* NiAl2 (space group No. 139), +1% (001) biaxial strain, out-of-plane dimension fixed: PBEsol near-Fermi-level density of states (DOS, window half-width ≈ 0.2 eV) 0.264 states/eV per atom, ⟨vF⟩ 8.055 10⁵ m/s, strain-induced change in total energy 2.040 meV per atom, average of the two in-plane principal stresses (tension taken as positive) 2.594 GPa
* beta-BeO: GLLB-SC theoretical electronic band gap 10.91 eV; vs measured: BeO (wurtzite, P63mc): band gap 10.63 eV (77 K, direct)
* spinel MgCr2S4, at 5 gigapascals: r²SCAN+rVV10 net spin moment 0.86 Bohr magnetons per atom
* ordered Hf0.5Ti0.5VO4 (space group No. 3): RPBE near-Fermi-level density of states (DOS, window half-width ≈ 0.4 eV) 0.382 states/eV per atom, near-EF spin polarization 99.48 %, maximum spin magnetic moment on a single atom 1.109 μB
* Cd4SnSe4Te (space group R3m): LDA theoretical electronic band gap 0.00 eV
* CuAu-ordered Ga0.5Al0.5As (space group No. 115), +3% strain along the [100] axis, no transverse cell relaxation: r²SCAN+D4 theoretical minimum direct band gap 1.280 eV
* CuSeO4 (space group No. 63): PBE (remark: without LO-TO splitting) maximum zone-center phonon frequency (no LO-TO splitting) 798 cm^-1
* ordered Cd0.5Zn0.5O (space group No. 160), -0.5% (11-20) biaxial strain: PBE+D4 (remark: without LO-TO splitting) maximum zone-center phonon frequency (no LO-TO splitting) 535 cm^-1
* InGaO3 (space group No. 161), uniaxially strained by +1.6% along [11-20]: r2SCAN lowest ω_opt(Γ) (< 0 if imaginary) 137.3 cm^-1
* klockmannite CuSe, P63/mmc before relaxation: MACE-MPA-0 (machine-learned potential) (remark: doubtful: it includes the strain energy of another functional's geometry) enthalpy of formation -0.13 eV atom⁻¹; vs measured: formation enthalpy -39.5 kJ/mol (α, 298.15 K, direct synthesis calorimetry)
* Ti2Sn3O10 (space group No. 65), shear strain of +1.5% between the [001] and [010] directions: CHGNet 0.3.0 (machine-learned potential) strain-induced change in total energy 0.462 meV per atom, shear stress τ 0.844 GPa
* Hg3PAs (space group P-6m2): PBEsol volumetric mass density 9.178 g/cm^3, average nearest-neighbour interatomic distance 2.597 Å, lattice constant a 4.283 Å, unit-cell edge length c 8.061 Å, average distance from the Hg site to its first coordination shell 2.734 Å
* YCl3, atomically thin sheet: r2SCAN electron effective mass m* 1.89 m0
* ordered GeS0.25Se0.5Te0.25 (space group No. 6), +1.5% (001) biaxial strain: rVV10 lattice constant a 4.640 Å, cell length b 4.035 Å, unit-cell edge length c 11.24 Å, volumetric mass density 4.798 g/cm^3, average nearest-neighbour interatomic distance 2.587 Å, shortest Te nearest-neighbour distance 2.788 Å
* La2FeAlO6 (space group P4/mmm): PBE (remark: doubtful) net spin moment 0.25 Bohr magnetons per atom
* GeBiSbTe4, atomically thin sheet, uniaxial Δa/a0 = +3%, with a the shortest lattice vector: HSE06@PBE theoretical minimum direct band gap 0.810 eV
* pyrolusite (MnO2): PBEsol (remark: not the ground state) V/N 9.2 A^3/atom; vs measured: volume 9.24 Å³/atom (diffraction)
* Ga4TeSeS2 (space group P3m1): LAK (remark: doubtful) electron effective mass m* 0.19 m0
* AgCl (space group No. 186): HSE06@PBE theoretical electronic band gap 2.61 eV; vs measured: AgCl (face-centred cubic, Fm-3m): band gap 3.3 eV
* PtNiSi (space group No. 216), +3% (110) biaxial strain, out-of-plane dimension fixed: PBE near-Fermi-level density of states (DOS, window half-width ≈ 0.2 eV) 0.536 states/eV per atom, ⟨vF⟩ 5.466 10⁵ m/s
* HfZr2GeO8 (space group No. 166): PBEsol volumetric mass density 7.505 g/cm^3, average nearest-neighbour interatomic distance 2.120 Å, lattice constant a 3.536 Å, unit-cell edge length c 34.42 Å, mean bond length between the Ge site and its 8 nearest neighbours 2.096 Å
* zinc-blende GaSb (space group No. 216), uniaxially strained by -1.5% along [111]: rev-vdW-DF2 strain-induced change in total energy 1.933 meV per atom, uniaxial stress (tension positive) -1.210 GPa
* TaWO4 (space group No. 65): r2SCAN near-Fermi-level density of states (DOS, window half-width ≈ 0.2 eV) 0.450 states/eV per atom
* NiClBr (space group No. 160): rev-vdW-DF2 enthalpy of formation -0.67 eV atom⁻¹
* ordered ScIn0.5Al0.5O3 (space group No. 146): PBEsol (remark: doubtful) hole effective mass mh* harmonically averaged over directions 1.765 m0
* NbSbCl (space group No. 156): PBE+D3(BJ) near-Fermi-level density of states (DOS, window half-width ≈ 0.2 eV) 0.537 states/eV per atom, ⟨vF⟩ 4.195 10⁵ m/s
* KMgSb (space group P4/nmm), -3% biaxial strain in the (110) plane: HSE06@PBE theoretical minimum direct band gap 1.901 eV
* Zr2Ta3N5 (space group R-3m), at 20 GPa: PBE near-Fermi-level density of states (DOS, window half-width ≈ 0.2 eV) 0.372 states/eV per atom
* Ir2Pb2O7 (space group No. 227), +2% (111) biaxial strain: PET-OMat-S+D3(BJ) (machine-learned potential) strain-induced change in total energy 10.04 meV per atom, average of the two in-plane principal stresses (tension taken as positive) 6.158 GPa
* hexagonal close-packed Al, -0.5% (0001) biaxial strain: PBEsol (remark: without LO-TO splitting) maximum zone-center phonon frequency (no LO-TO splitting) 305 cm^-1
* ordered Hf0.25Zr0.75O2 (space group No. 12): LDA electron effective mass m* 0.74 m0
* Nb2N3 (space group No. 164): PET-OMat-S (machine-learned potential) bulk modulus 296 GPa; vs measured: Nb2N3 (Pnma): bulk modulus 300 GPa (compression in a diamond anvil cell)